Formula & Symmetry & System & Method & Remark & Result & measured \\
\hline
Sc$_3$AsTe$_3$(010) & P2$_1$/m & 9.9 Å film & r²SCAN & - & average nearest-neighbor distance 2.739 Å; separation of the film's two opposite outermost atomic planes 11.99 Å; smallest interatomic separation 2.672 Å & - \\
Ca2Nb2O7 & Fd-3m & Cr substituting for Nb, 1 in 8 & HSE & doubtful: the run may have ended in a false, metastable or unconverged electronic or spin state & computed widest band gap in the vicinity of the Fermi level 1.354 eV; computed occupied-unoccupied gap 0.000 eV; maximum local spin moment 1.789 μB & undoped Ca2Nb2O7 (phase not stated): band gap 4.3 eV (powder) \\
RbTl$_3$La$_2$In$_2$O$_8$ & C2/m & - & HSE & doubtful: the cell and its end members may not have kept one structure & ΔE$_{mix}$ vs. P2/m Rb$_2$LaInO$_4$ and P2/m Tl$_2$LaInO$_4$ 1.430 meV/atom & - \\
YCo$_2$Si$_2$(100) & I4/mmm & 9.6 Å film & SCAN+rVV10 & doubtful: it includes the strain energy of another functional's geometry & surface energy 2.58 J m⁻² & - \\
Sc$_4$STe$_5$(100) & C2/m & 8.4 Å film & r²SCAN & - & average nearest-neighbor distance 2.770 Å; separation of the film's two opposite outermost atomic planes 5.720 Å; smallest interatomic separation 2.564 Å & - \\
alpha-lithium oxide & - & substitutional beryllium on the lithium site (Be$_{Li}$), 1 in 32 & r²SCAN & doubtful: the moment doesn't fit the electron count, so bands are partly filled on this k-mesh & net spin magnetization integrated over the cell 0.704 μB; maximum local spin moment 0.006 μB & - \\
In$_6$NP$_5$ & P3m1 & - & LDA & - & computed occupied-unoccupied gap 0.000 eV & - \\
Pt$_5$NiAs & Pmmm & substitutional antimony on the arsenic site (Sb$_{As}$), 1 in 4 & r²SCAN & - & net spin magnetization integrated over the cell 0.000 μB & - \\
CuTiGe & I4/mmm & - & GGA-PBEsol & - & bulk modulus B 150 GPa & - \\
CoPdNi(100) & C2/m & 5.3 Å film & r²SCAN & - & net magnetization 1.08 μB/atom & - \\
Ca2Cu3Ga & P63/mmc & (10-10) surface, 4.6 Å film & GGA-PBEsol & - & E$_{vac}$ − E$_F$ 2.72 eV & - \\
marcasite-type nickel diselenide(001) & - & 9.1 Å film & GGA-PBEsol & - & E$_{vac}$ − E$_F$ 4.90 eV & - \\
Pb$_8$SSe$_6$Te & Cmmm & neutral selenium-site vacancy (V$_{Se}$) (site 2 of 2), 32-atom cell & r²SCAN & - & computed occupied-unoccupied gap 0.000 eV & - \\
CePdAl$_3$(100) & I4mm & 8.5 Å film & MS-PBEl & - & DOS near E$_F$ (about ±0.2 eV) 1.608 states/eV per atom & - \\
Hg$_2$SrZnO$_4$ & P2/m & - & vdW-DF2 & doubtful: it includes the strain energy of another functional's geometry & ΔE$_{mix}$ vs. R$\bar{3}$m HgZnO$_2$ and R$\bar{3}$m HgSrO$_2$ 59.08 meV/atom & - \\
K2SCl6 & C2/m & - & GGA-PBEsol & doubtful & CBM effective mass 0.47 m₀ & - \\
La$_2$Ir$_4$CuGa$_3$ & P$\bar{4}$m2 & - & r2SCAN+D3(BJ)-ATM & - & DOS near E$_F$ (about ±0.4 eV) 0.426 states/eV per atom & - \\
Ba3PbTi2Nb2O12 & I4mm & - & r²SCAN & - & formation energy -3.10 eV/atom & - \\
MoAl$_5$ & R$\bar{3}$c & substitutional mercury on the aluminum site (Hg$_{Al}$) (next to 9 Al and 3 Mo), 1 in 40 & GGA-PBEsol & - & substitution energy E$_{sub}$ 0.91 eV & - \\
TaW$_3$Mo$_4$ & Pmmm & neutral tungsten-site vacancy (V$_{W}$) (site 1 of 2), 32-atom cell, from the pure elements & LDA & doubtful: it includes the strain energy of another functional's geometry & defect formation enthalpy ΔH$_f$ 4.24 eV & - \\
ZrPd$_4$Zn$_5$ & P4/mmm & - & r2SCAN+SOC & - & DOS near E$_F$ (about ±0.4 eV) 0.407 states/eV per atom & - \\
magnesium aluminate (MgAl$_2$O$_4$) & Cmcm & - & r²SCAN & - & lattice constant a 2.775 Å; unit-cell parameter b 9.170 Å; cell length c 9.372 Å & a = 2.79, b = 9.213, c = 9.397 Å (single crystal, single-crystal X-ray diffraction, on the paper's own axes) \\
Ti6CuGa2 & P-62m & (10-10) surface, 12.6 Å film & r²SCAN & - & E$_{vac}$ − E$_F$ 4.14 eV & - \\
LiAgCl2 & P-4m2 & neutral Cl vacancy, 32-atom cell & DD-PBE0 & doubtful & computed widest band gap in the vicinity of the Fermi level 2.457 eV & - \\
nickel germanate (Ni$_2$GeO$_4$) & Fd$\bar{3}$m & substitutional selenium on the nickel site (Se$_{Ni}$), 25% Se & r2SCAN+rVV10 & doubtful: the cell's symmetry or starting geometry may have kept it from a lower structure & computed widest band gap in the vicinity of the Fermi level 0.533 eV; computed occupied-unoccupied gap 0.533 eV & - \\
Pb$_4$S$_2$TeSe & - & 2D sheet & r²SCAN & - & direction-averaged hole mass m$_h$ (harmonic mean) 0.423 m₀; enthalpy of mixing from the two-dimensional end members Pb$_2$SSe and Pb$_2$STe of the same structure type 2.350 meV/atom & - \\
Hf$_6$Sb$_2$As & - & slab cut parallel to the (10$\bar{1}$0) plane, about 13 Å thick (on the ordered crystal's own axes), with Ti for the outermost Hf & HSE & doubtful & E$_{vac}$ − E$_F$ 3.86 eV & - \\
FePt$_4$Pd(101) & P4/mmm & 10.6 Å film & r²SCAN & - & net magnetization 0.75 μB/atom & - \\
CaPtH4 & Immm & (100) surface, 5.8 Å film & HISS+SOC & - & computed band gap E$_g$ 2.53 eV & - \\
In$_2$SiS$_3$ & P$\bar{1}$ & - & HISS & - & CBM effective mass 0.43 m₀ & - \\
Sc$_3$VIr$_{12}$ & Im$\bar{3}$m & - & r²SCAN & - & formation energy -0.64 eV/atom & - \\
Sr2LaFeO6 & Fm-3m & - & GGA-PBEsol & not the ground state & CBM effective mass 0.92 m₀ & - \\